Simulation summary

HSE12 predicts that Ag8Ni (I4/mmm) has a volume of 16.9 Å^3/atom. PET-MAD-S 1.6 (machine-learned potential) predicts that Ca3Tl4Al2 (#12) has a bulk elastic modulus of 40 GPa. LAK predicts that Pb4MgS5 (#79) has an average electron effective mass of 0.33 m_0. rev-vdW-DF2 predicts that CoPdPt6Ge4 (#6) (remark: doubtful: it includes the strain energy of another functional's geometry) has a ΔEf of -0.30 eV atom⁻¹. HSE06 predicts that MnCoGe (#107) (remark: doubtful: it relaxed to a cell whose proportions differ from the given one's by over 8%) has a density of states within about 0.2 eV of the Fermi energy of 0.161 states/eV per atom, a spin polarisation of the electronic states near the Fermi level of 43.30 % and a maximum local spin moment of 4.142 Bohr magnetons. Experiment gives MnCoGe (hexagonal Ni2In-type, P63/mmc) an ordered moment of 2.4 μB (for Mn, NMR). HSE06 gives ordered Sr0.25Ca0.75Po (#221) a bulk elastic modulus of 34 GPa. r²SCAN predicts that Cu3AuS2 (R32) (+3% uniaxial strain along [0001]) has a volume of 19.2 Å^3/atom. PBEsol predicts that Ca2ZnWO6 (#87) (remark: doubtful) has a hole effective mass mh* harmonically averaged over directions of 0.725 m_0. HSE06 predicts that ordered Mg0.2Zn0.8Se0.8Te0.2 (#44) has a theoretical smallest valence-to-conduction band gap at the same k-point of 2.221 eV. optB88-vdW predicts that Hf3Zr3PtSb2 (#189) (under biaxial strain of +2% in the (0001) plane, other dimensions fixed) has a density of states within about 0.2 eV of the Fermi energy of 0.629 states/eV per atom. r²SCAN predicts that ordered MoSn0.5Ge0.5 (#160) has a theoretical VBM–CBM gap of 0.00 eV. r²SCAN gives hexagonal LiO (P63/mmc) (-0.75% uniaxial strain along [1-100]) an average electron effective mass of 0.93 m_0.